- BaBi$_{2}$O$_{4}$ (Cmcm): HSE06 atomic volume 17.3 Å3/atom
- Cd$_{4}$HgSe$_{5}$ (R3m), pressure: 8 GPa: PET-OMat-S (machine-learned potential) atomic volume 26.4 Å3/atom
- Sr$_{2}$CaSb$_{2}$ (Cmc2$_{1}$): PET-OMat-S (machine-learned potential) atomic volume 38.1 Å3/atom
- Ti4MoV3C4 (R3m): r2SCAN atomic volume 12.2 Å3/atom
- BaZnCd$_{3}$ (I4mm): HISS atomic volume 27.3 Å3/atom
- Be$_{2}$CdHgSe$_{4}$ (I-4): PET-OMat-S+D3(BJ) (machine-learned potential) atomic volume 21.9 Å3/atom
- Al$_{3}$InSe$_{4}$ (Pm-3m): SOGGA atomic volume 20.7 Å3/atom
- Sc$_{2}$TiInO (P4/mmm): HSE06 atomic volume 16.8 Å3/atom
- beryllium mercury zinc sulfide BeHgZn2S4 (R3m, #160): B3LYP atomic volume 20.7 Å3/atom
- TaMoSi (P-62m): MS2 atomic volume 15.1 Å3/atom
- CdZnSSe (P-4m2): r2SCAN atomic volume 23.9 Å3/atom
- Cr$_{6}$ZnSi (P4/mmm): PET-OMat-S (machine-learned potential) atomic volume 12.3 Å3/atom
- Ca$_{2}$Ga$_{3}$ (Immm): HSE06 atomic volume 23.6 Å3/atom
- Ca$_{2}$BiSb$_{2}$ (Immm), +1.2% biaxial strain parallel to (100): rev-vdW-DF2 atomic volume 31.5 Å3/atom
- Y$_{4}$AsSb$_{3}$ (Cmmm): PET-MAD-S 1.6 (machine-learned potential) atomic volume 28.5 Å3/atom
- Zr2PdSi2 (P4/mbm): PET-OMat-S (machine-learned potential) atomic volume 17.1 Å3/atom
- Ba$_{2}$BiInS$_{5}$ (Cmc2$_{1}$): PET-OMat-S+D3(BJ) (machine-learned potential) atomic volume 27.0 Å3/atom [experiment: volume = 27.36 Å³/atom (293 K, diffraction)]
- Si3C (R-3m): PET-OMat-S (machine-learned potential) atomic volume 14.9 Å3/atom
- CsBrF$_{2}$ (Pnnm): PBEsol atomic volume 27.3 Å3/atom
- NaAgCaPbCl$_{6}$ (R3): r2SCAN+rVV10 atomic volume 26.6 Å3/atom
- VTiCN (P2/m): r2SCAN atomic volume 9.2 Å3/atom
- Pt$_{3}$Si$_{2}$ (R-3m): HSE06 atomic volume 16.1 Å3/atom
- Ga$_{2}$BP$_{3}$ (Cmc2$_{1}$): PBEsol atomic volume 16.8 Å3/atom
- Ti$_{2}$Rh$_{4}$SiGe (Cmmm): HSE06 atomic volume 13.7 Å3/atom
- GaAlP$_{2}$ (C2/m): GFN1-xTB (tight binding) atomic volume 23.1 Å3/atom
- B19 TiPt (Pmma): LDA atomic volume 14.8 Å3/atom [experiment: TiPt (Pm-3m): volume = 16.26 Å³/atom (diffraction)]
- AgCuIn2Te4 (I-4), at 2 GPa: r2SCAN atomic volume 30.9 Å3/atom
- KSrMg$_{4}$ (F-43m): PBEsol atomic volume 31.5 Å3/atom
- BaHfPb$_{2}$O$_{6}$ (P4mm): PBEsol atomic volume 14.9 Å3/atom
- Ti$_{5}$W (P-1): HSE06 atomic volume 16.9 Å3/atom
- Tl$_{2}$ZrBr$_{6}$ (R-3): LDA atomic volume 29.5 Å3/atom
- Sn$_{2}$CuIn (P4/mmm): SCAN atomic volume 22.4 Å3/atom